{"compound": "TaS2", "system": "sheet", "method": "PBEsol", "remark": "without LO-TO splitting", "ω_max(Γ) [1/cm]": 376}
{"compound": "AgCu₃Ni₂Sn₂", "space_group": "Pmm2", "system": "+1.5% [100] uniaxial strain", "method": "r2SCAN", "lattice constant a [Å]": 4.071, "lattice parameter b [Å]": 4.041, "cell length c [Å]": 6.971, "calculated density [g/cm³]": 9.461, "average nearest-neighbour interatomic distance [Å]": 2.628, "shortest bond length from Ag to its first coordination sphere [Å]": 2.723}
{"compound": "EuCo4Ni6Si2", "space_group": "P4/nmm", "method": "PBE+U", "cell volume per atom [Å³/atom]": 12.2}
{"compound": "CaMgF4", "space_group": "Cmc21", "system": "at 4 GPa", "method": "PET-OMat-S+D3(BJ) (machine-learned potential)", "cell volume per atom [Å³/atom]": 12.0}
{"compound": "Sb₂SeTe₂", "system": "two-dimensional structure", "method": "HSE06@PBE", "theoretical energy gap [eV]": 1.14}
{"compound": "Pb₂FeNbO₆", "space_group": "P4/mmm", "system": "+2.4% isotropic strain within the (001) plane", "method": "PBE", "remark": "not the ground state", "magnetization M [Bohr magnetons per atom]": 0.41}
{"compound": "AuCuSn₂", "space_group": "P6̄m2", "method": "PBE", "E_form [eV per atom]": -0.12}
{"compound": "WMo₂S₄TeSe", "system": "two-dimensional structure, ε_biax = -3% in plane", "method": "PBE0@PBE", "remark": "doubtful", "electron affinity (EA) [eV]": 2.92}
{"compound": "NbWTi₂O₈", "space_group": "Immm", "system": "+1.5% [100] uniaxial strain", "method": "vdW-DF-cx", "cell volume per atom [Å³/atom]": 11.0}
{"compound": "ordered W₀.₂₅Mo₀.₇₅N", "space_group": "C2/m", "system": "+0.75% isotropic strain within the (001) plane", "method": "PET-OMAD-S (machine-learned potential)", "cell volume per atom [Å³/atom]": 9.9}
{"compound": "KLiTe", "space_group": "P4/nmm", "method": "HSE03", "theoretical energy gap [eV]": 3.01}
{"compound": "GeSe (germanium selenide)", "system": "two-dimensional structure", "method": "LDA", "E_vac − E_VBM [eV]": 5.01}
{"compound": "HfTi₅C₃N₃", "space_group": "Pm", "method": "GFN1-xTB (tight binding)", "remark": "without LO-TO splitting", "ω_max(Γ) [1/cm]": 616}
{"compound": "ordered Ba₀.₅Sr₀.₅ZrO₃", "space_group": "Cmmm", "method": "SCAN", "remark": "doubtful: it includes the strain energy of another functional's geometry", "ΔE relative to Pmm2 [meV atom⁻¹]": -3.25}
{"compound": "Cs2KInI6", "space_group": "Fm-3m", "system": "+2.4% biaxial strain in the (001) plane", "method": "MACE-MPA-0 (machine-learned potential)", "strain energy [meV atom⁻¹]": 3.869, "direction-averaged in-plane stress σip (positive for tension) [GPa]": 0.476}
{"compound": "SnOS", "space_group": "P213", "system": "+3% uniaxial strain along [110]", "method": "PBE", "cell volume per atom [Å³/atom]": 16.4}
{"compound": "WSe₂ (tungsten diselenide)", "system": "two-dimensional structure", "method": "optB88-vdW", "E_vac − E_VBM [eV]": 5.29}
{"compound": "ordered NbWSe₂.₅Te₁.₅", "space_group": "P3m1", "system": "-0.5% isotropic strain within the (0001) plane", "method": "PBEsol", "theoretical energy gap [eV]": 0.00}
{"compound": "ordered Cd₀.₄Zn₀.₆S", "space_group": "R3m", "system": "+2.4% isotropic strain within the (0001) plane", "method": "PBEsol", "electron effective mass m* [m₀]": 0.14}
{"compound": "Li₂AuAgCd₄", "space_group": "R3m", "method": "RPBE", "theoretical energy gap [eV]": 0.00}
{"compound": "2H-WTe2", "space_group": "P63/mmc", "system": "+1.5% biaxial strain in the (0001) plane, other dimensions held", "method": "PBE0@PBE", "theoretical energy gap [eV]": 1.81, "measured": "WTe2 (6-layer polytype, Pmn21): band gap = 0.03 eV (film, doped, 2 layers, 10 K, ARPES)"}
{"compound": "L12-ordered Fe₃Pt", "method": "PBE", "N(E) within ~0.2 eV of EF [states/eV per atom]": 1.101, "spin polarization ratio near the Fermi energy [%]": -68.91, "max. atomic spin moment ms [μ_B]": 2.847, "measured": "ordered moment = 2.7 μB (for Fe)"}
{"compound": "ordered Ba₀.₅Ca₀.₅ZrO₃", "space_group": "P4/mmm", "system": "in the BaSrZr₂O₆ lattice", "method": "HSE06@PBE", "theoretical minimum direct band gap [eV]": 5.437}
{"compound": "NiMn", "space_group": "R-3m", "method": "MACE-MPA-0 (machine-learned potential)", "cell volume per atom [Å³/atom]": 11.4, "measured": "NiMn (P4/mmm): volume = 11.89 Å³/atom (diffraction)"}
{"compound": "TlBiSe₂ (thallium bismuth selenide)", "space_group": "R3̄m", "system": "+2% isotropic strain within the (0001) plane", "method": "PBEsol", "remark": "without LO-TO splitting", "ω_max(Γ) [1/cm]": 140}
{"compound": "Co₃Pd₃In₂Sb₂", "space_group": "Pmm2", "method": "r2SCAN", "magnetization M [Bohr magnetons per atom]": 0.32}
{"compound": "CaSnO₂", "space_group": "P4mm", "method": "rev-vdW-DF2", "theoretical energy gap [eV]": 1.49}
{"compound": "KNa₂Ni₂F₇", "space_group": "I4/mmm", "method": "r2SCAN", "magnetization M [Bohr magnetons per atom]": 0.00}
{"compound": "SiC₇", "space_group": "P4̄3m", "system": "(001)-plane biaxial strain: +2.4%, cell clamped out of plane", "method": "GFN1-xTB (tight binding)", "lowest optical phonon frequency at Γ (imaginary shown as negative) [1/cm]": 485.4}
{"compound": "ordered Hf₀.₅Ti₀.₅SnS₄", "space_group": "C2/m", "method": "r2SCAN", "shortest bond length from Hf to its first coordination sphere [Å]": 2.533, "maximum first-shell Hf–neighbour separation r_max [Å]": 2.582}
{"compound": "MoTaS₂Se₂", "space_group": "P3m1", "method": "PBE+D3(BJ)", "cell volume per atom [Å³/atom]": 19.2}
{"compound": "ordered Cs₀.₇₅Rb₁.₂₅O", "space_group": "Cm", "system": "Cm atomic arrangement with 42% mixed pairs", "method": "r2SCAN", "remark": "doubtful: it includes the strain energy of another functional's geometry", "total energy with respect to the Cm configuration with 58% unlike-atom pairs [meV atom⁻¹]": 0.335}